{"compound": "Ni6GeAl", "space_group": "P4/mmm", "method": "DFT (PBE)", "remark": "doubtful", "electronic density of states near the Fermi level (within about 0.4 eV) [states/eV per atom]": 0.742, "spin polarization P close to the Fermi level [%]": -22.50}
{"compound": "GeSb2Se4", "space_group": "No. 166", "system": "(10-11) face, slab thickness = 3.5 Å", "method": "DFT (LDA)", "E_vac − EF [eV]": 4.89}
{"compound": "MoSeTe", "system": "neutral Te-on-Se antisite (site 1 of 2) in a sheet, 36-atom cell", "method": "DFT (PBEsol)", "remark": "doubtful", "electron affinity [eV]": 4.81}
{"compound": "AgCrS2", "space_group": "R3m", "system": "(11-20) surface, 6.9 Å film", "method": "DFT (PBEsol)", "valence band maximum below the vacuum level [eV]": 4.81}
{"compound": "MoWGe2Si2", "space_group": "I41md", "method": "AM05", "remark": "doubtful: it includes the strain energy of another functional's geometry", "mixing energy relative to WGeSi and MoGeSi in the I4mm structure [meV atom⁻¹]": -1.715}
{"compound": "NbTa5N3", "space_group": "No. 8", "system": "S on the N site (S(N)) (site 2 of 2), 1/9 substitution", "method": "DFT (PBE)", "energy of substitution [eV]": 3.44}
{"compound": "Cu2RbCsO4", "space_group": "No. 38", "system": "(010) face, slab thickness = 12.7 Å", "method": "SevenNet-0 (machine-learned potential)", "surface energy γ [J/m²]": 0.18}
{"compound": "CuAgCl2", "space_group": "No. 156", "system": "(11-20) face, slab thickness = 5.9 Å", "method": "DFT (PBEsol)", "remark": "doubtful: it includes the strain energy of another functional's geometry", "surface energy γ [J/m²]": 0.02}
{"compound": "ZrSiO4", "system": "(110)-oriented film, ~9 Å thick, outermost O replaced by Se", "method": "HSE06@PBE", "computed lowest direct band-gap energy E_dir [eV]": 2.948}
{"compound": "VTa2C3", "space_group": "No. 71", "system": "(001) face, slab thickness = 9.2 Å", "method": "DFT (PBE)", "E_vac − EF [eV]": 4.03}
{"compound": "ordered Mg0.5Zn0.5O", "space_group": "No. 26", "method": "MACE-MPA-0+D3(BJ) (machine-learned potential)", "ΔEf [eV atom⁻¹]": -2.22}
{"compound": "MoP2", "space_group": "No. 36", "system": "(010) face, slab thickness = 11.2 Å", "method": "DFT (PBE)", "E_vac − EF [eV]": 4.79}
{"compound": "ZnSiN2", "space_group": "No. 160", "method": "DFT (PBEsol)", "C13 [GPa]": 96.79, "C33 [GPa]": 371.1, "C44 [GPa]": 77.25, "polycrystalline Poisson's ratio ν (Hill average)": 0.285, "polycrystalline longitudinal elastic wave velocity vl [km s⁻¹]": 8.017, "polycrystalline transverse sound velocity [km s⁻¹]": 4.393}
{"compound": "AuInTe2", "space_group": "R3m", "system": "(11-20) surface, 4.5 Å film", "method": "DFT (PBE)", "electron affinity [eV]": 3.73}
{"compound": "MoSTe", "system": "sheet", "method": "DFT (r2SCAN)", "remark": "doubtful", "electron affinity [eV]": 4.07}
{"compound": "Co2SiGe", "space_group": "P21", "method": "DFT (r2SCAN)", "average volume per atom [A^3/atom]": 11.3}
{"compound": "Sc2InN3", "space_group": "P21/m", "system": "neutral N vacancy (next to 1 In and 5 Sc), 24-atom cell, from the pure elements", "method": "DFT (PBEsol)", "formation energy [eV]": 3.35}
{"compound": "BiLiO3", "space_group": "No. 167", "system": "(11-20) face, slab thickness = 8.2 Å", "method": "DFT (PBE)", "valence band maximum below the vacuum level [eV]": 7.21}
{"compound": "MgHgCd3Se5", "space_group": "No. 8", "method": "GLLB-SC", "hole conductivity effective mass (directional harmonic mean) [m₀]": 0.261}
{"compound": "WSe2", "system": "sheet", "method": "HSEsol", "valence band maximum below the vacuum level [eV]": 5.56}
{"compound": "ordered InP0.5As0.5", "space_group": "No. 156", "system": "(11-20) face, slab thickness = 8.4 Å", "method": "PBE0@PBE", "electron affinity [eV]": 3.38}
{"compound": "HfGeO4", "space_group": "Pmn21", "method": "HSE06@PBE", "computed Eg [eV]": 5.65}
{"compound": "NbSe2", "space_group": "No. 194", "system": "nanosheet, 1 monolayer", "experimental value": "NbSe2 (P63/mmc): work function 5.9 eV", "method": "r2SCAN+D3(BJ)-ATM", "E_vac − EF [eV]": 5.71}
{"compound": "YKS2", "space_group": "No. 166", "system": "(11-20) face, slab thickness = 8.1 Å", "method": "AM05", "valence band maximum below the vacuum level [eV]": 4.40}
{"compound": "Ge-III", "method": "hybrid DFT (HSE06)", "remark": "doubtful: the step to a band edge, which was taken from another method's bands, may not hold here", "computed lowest direct band-gap energy E_dir [eV]": 0.752}
{"compound": "AlScYN3", "space_group": "No. 156", "system": "(11-20) face, slab thickness = 7.9 Å", "method": "DFT (PBEsol)", "remark": "doubtful: it includes the strain energy of another functional's geometry", "surface energy γ [J/m²]": 2.33}
{"compound": "Be3MgO4", "space_group": "No. 8", "method": "DFT (LDA)", "computed max. energy gap near EF [eV]": 5.354, "computed HOMO-LUMO energy gap ΔEHL [eV]": 5.354}
{"compound": "Hf3Si3N8", "space_group": "No. 166", "system": "C on the N site (C(N)) (next to 1 Hf and 3 Si), 1/16 substitution", "method": "DFT (PBE)", "remark": "doubtful: the moment doesn't fit the electron count, so bands are partly filled on this k-mesh", "net spin magnetization integrated over the cell [μ_B]": 0.629, "largest single-site spin moment (m_max) [μ_B]": 0.220}
{"compound": "Ga2AlAs3", "space_group": "P3m1", "system": "(11-20) surface, 4.1 Å film", "method": "DFT (PBE)", "mean nearest-neighbour distance [Å]": 2.431, "distance between the top and bottom atomic planes of the slab [Å]": 2.554, "shortest interatomic distance [Å]": 2.419}
{"compound": "TiHf2NbO8", "space_group": "C2/m", "method": "AM05", "remark": "doubtful", "ΔEf [eV atom⁻¹]": -3.23}
{"compound": "In2TeS", "space_group": "Pmn21", "system": "(100) surface, 6.3 Å film", "method": "PW91", "remark": "doubtful: it includes the strain energy of another functional's geometry", "surface energy γ [J/m²]": 0.41}
{"compound": "Cd2HgZnS4", "space_group": "Amm2", "method": "SevenNet-l3i5 (machine-learned potential)", "polycrystalline transverse sound velocity [km s⁻¹]": 1.782, "Debye temperature derived from elastic moduli [K]": 204.9}